Simulation summary

Within HSE06, Au2GeS3 in Cmc21 is found to have a calculated bandgap energy of 1.6 eV.

Ba(NH3)2Br2 in R-3m was studied in HSE06, where its calculated bandgap energy equals 5.6 eV.

Within HSE06, hexagonal AsOSrTi in No. 186 is found to have a calculated bandgap energy of 0.6 eV.

Within HSE06, trigonal As₂CsO₈U in No. 164 is found to have a calculated bandgap energy of 3.9 eV.

Within HSE06, SrPu(BO3)2 in R-3 is found to have a calculated bandgap energy of 3.1 eV.

Within r²SCAN, triclinic F₆Fr₂GdK in No. 2 is found to have a calculated bandgap energy of 6.1 eV.

Within HSE06, triclinic Ag₃ClF₃ in No. 2 is found to have a calculated bandgap energy of 1.1 eV.

Within HSE06, Ba2AcRhO6 in C2/m is found to have a calculated bandgap energy of 1.0 eV.

triclinic F₁₀HMnPb₂ in No. 2 was studied in HSE06, where its calculated bandgap energy equals 0.3 eV.

Within HSE06, tetragonal Ca₃CdSe₄ in No. 123 is found to have a calculated bandgap energy of 1.9 eV.

tetragonal lead tellurite was studied in HSE06, where its calculated bandgap energy equals 3.8 eV.

Within r²SCAN, orthorhombic BaClO₄Re in No. 31 is found to have a calculated bandgap energy of 3.9 eV.

monoclinic praseodymium disilicate (Pr₂Si₂O₇) in No. 14 was studied in HSE06 (remark: 4f levels left out), where its calculated bandgap energy equals 6.8 eV.

Within HSE06, orthorhombic As₃Ba₃In in No. 62 is found to have a calculated bandgap energy of 1.1 eV.

CaTaNb2O8 in Cmmm was studied in HSE06, where its calculated bandgap energy equals 0.7 eV.

tetragonal B₂Ir₅MgTi₂ in No. 127 was studied in r²SCAN, where its calculated bandgap energy equals 0.0 eV.

Within HSE06, Au2SnP2 in Cmcm is found to have a calculated bandgap energy of 0.0 eV.

monoclinic Bi₂K₃LaS₆ in No. 12 was studied in HSE06, where its calculated bandgap energy equals 3.0 eV.

Within HSE06, monoclinic Ba₂MgN₄Re in No. 11 is found to have a calculated bandgap energy of 0.0 eV.

Within HSE06, KNbOBr4 in C2 is found to have a calculated bandgap energy of 2.8 eV.

LaGaTe2 in R-3m was studied in HSE06, where its calculated bandgap energy equals 0.7 eV.

Within HSE06, CaHF in F-43m is found to have a calculated bandgap energy of 6.2 eV.

MgIn2Sn in P4/mmm was studied in HSE06, where its calculated bandgap energy equals 0.0 eV.

monoclinic BrCs₂HO in No. 11 was studied in HSE06, where its calculated bandgap energy equals 5.0 eV.

Within HSE06, orthorhombic AgBr₄HgLi in No. 74 is found to have a calculated bandgap energy of 1.9 eV.

In experiments on Cs2I6NaY (P21/c), the optical gap is 3.65 eV (powder, diffuse reflectance). Within HSE06, cubic Cs₂I₆NaY in No. 225 is found to have a calculated bandgap energy of 4.1 eV.

monoclinic Br₄CdCsK in No. 11 was studied in HSE06, where its calculated bandgap energy equals 4.4 eV.

Within HSE06, TlLa2ScO6 in P21/c is found to have a calculated bandgap energy of 4.2 eV.

Within r²SCAN+rVV10, CsRbBeCl4 in P21/m is found to have a calculated bandgap energy of 6.2 eV.

Within r²SCAN, BaFeZnGa2 in P4/mmm is found to have a calculated bandgap energy of 0.0 eV.

hexagonal AlAu₆Zn in No. 187 was studied in r²SCAN, where its calculated bandgap energy equals 0.0 eV.

orthorhombic BaNd₂O₁₀Ti₃ in No. 63 was studied in HSE06 (remark: 4f levels left out), where its calculated bandgap energy equals 3.5 eV.